{"formula": "Al4 O12 Sc1 Y3", "sg": "No. 6", "xc": "HSE06 hybrid DFT", "elastic Debye temperature [K]": 760.1}
{"formula": "ordered Mg0.25Hg0.75Se", "sg": "No. 7", "xc": "SevenNet-l3i5 (machine-learned potential)", "transverse speed of sound in a polycrystal [km/s]": 1.422, "elastic Debye temperature [K]": 153.3}
{"formula": "Mo2 N1", "sg": "No. 141", "case": "+2.4% uniaxial strain along [110]", "xc": "PBEsol+DMFT", "largest lasting moment of a d shell in the paramagnet [μB]": 0.110, "largest instantaneous moment of a d shell [μB]": 1.738, "mass enhancement of the quasiparticles": 1.153}
{"formula": "Hf1 Mn1 Sb2", "sg": "No. 164", "xc": "DFT (PBEsol)", "elastic constant C12 [GPa]": 47.23, "elastic constant C13 [GPa]": 60.66, "elastic constant C33 [GPa]": 128.5, "elastic constant C44 [GPa]": 92.95, "largest spin moment on one atom [μB]": 3.142, "Poisson's ratio (Hill average)": 0.239}
{"formula": "Al1 Bi1 Ga2 N4", "sg": "No. 39", "xc": "HSE06 hybrid DFT", "volume [Å³/atom]": 13.0}
{"formula": "Ag2 Au1 Te2", "sg": "No. 12", "xc": "PET-OMat-S (machine-learned potential)", "bulk modulus [GPa]": 32}
{"formula": "Cs1 La1 Se1 Te1", "sg": "No. 160", "xc": "r2SCAN meta-GGA", "electron effective mass [m_e]": 0.57}
{"formula": "Be2 Cd3 S1 Se4", "sg": "No. 119", "xc": "DFT (PBEsol)", "elastic constant C13 [GPa]": 54.42, "elastic constant C33 [GPa]": 96.59, "elastic constant C44 [GPa]": 25.93, "Poisson's ratio (Hill average)": 0.340, "longitudinal speed of sound in a polycrystal [km/s]": 4.251, "transverse speed of sound in a polycrystal [km/s]": 2.093}
{"formula": "VSiC2", "sg": "P3m1", "xc": "OFR2", "density of states within about 0.4 eV of the Fermi level [states/eV per atom]": 0.367}
{"formula": "Sn3 Te8 Zr1", "sg": "No. 8", "xc": "r²SCAN-L", "density of states within about 0.4 eV of the Fermi level [states/eV per atom]": 0.470}
{"formula": "Al2 Mg3 O6", "sg": "No. 160", "xc": "MACE-MPA-0 (machine-learned potential)", "volume [Å³/atom]": 11.0}
{"formula": "2H-SnS2", "case": "+1.2% shear strain between [1-100] and [11-20]", "observed": "unstrained SnS2 (P-3m1): smallest direct gap 2.88 eV (optical measurement)", "xc": "r²SCAN0", "calculated smallest direct gap [eV]": 3.749}